Compound; Symmetry; Case; Theory; Calculated smallest direct gap [eV]; observed
SnCl2; C2/m; +2.4% biaxial strain in the (100) plane, other dimensions held; r2SCAN+rVV10; 2.784; unstrained SnCl2 (Pnma): band gap 3.9 eV (300 K, diffuse reflectance)
InS; Pnnm; -; HSE; 2.545; smallest direct gap 2.44 eV (single crystal, 300 K, optical measurements)